| Crystal | Symmetry | observed | Theory | Result |
|---|---|---|---|---|
| tetragonal Y3PdLi2 | P4/mmm | - | MS-PBEl | near-Fermi-level density of states (DOS, window half-width ≈ 0.2 eV) 0.918 states/eV per atom |
| hexagonal ZrSe2 | P63mc | ZrSe2 (P-3m1): smallest direct gap 1.61 eV | HSEsol | calculated lowest direct band-gap energy E_dir 1.779 eV |
| Y2AuCu | Pmc21 | - | TM | near-Fermi-level density of states (DOS, window half-width ≈ 0.2 eV) 0.795 states/eV per atom |
| Mg2BiPO6 | Cmcm | - | HSE06 hybrid DFT | calculated energy gap 5.11 eV |
| Nb2Rh | Fmmm | - | r2SCAN meta-GGA | ΔEf -0.26 eV/atom |
| wurtzite CdS | P63mc | band gap 2.4 eV (295 K) | HSE06 hybrid DFT | calculated lowest direct band-gap energy E_dir 2.195 eV |
| tetragonal ordered Cd0.5Zn0.5O | I-42d | - | r2SCAN meta-GGA | a-axis length 4.884 Å; c-axis length 9.366 Å; D_calc 6.238 g/cm^3; mean nearest-neighbor separation 2.034 Å |
| tetragonal Ti2InGe | P4/mmm | - | PET-OMAD-S (machine-learned potential) | elastic stiffness coefficient c11 212.9 GPa; elastic stiffness coefficient c12 66.67 GPa; elastic stiffness coefficient c13 84.38 GPa; elastic stiffness coefficient c33 190.3 GPa; elastic stiffness coefficient c44 74.13 GPa |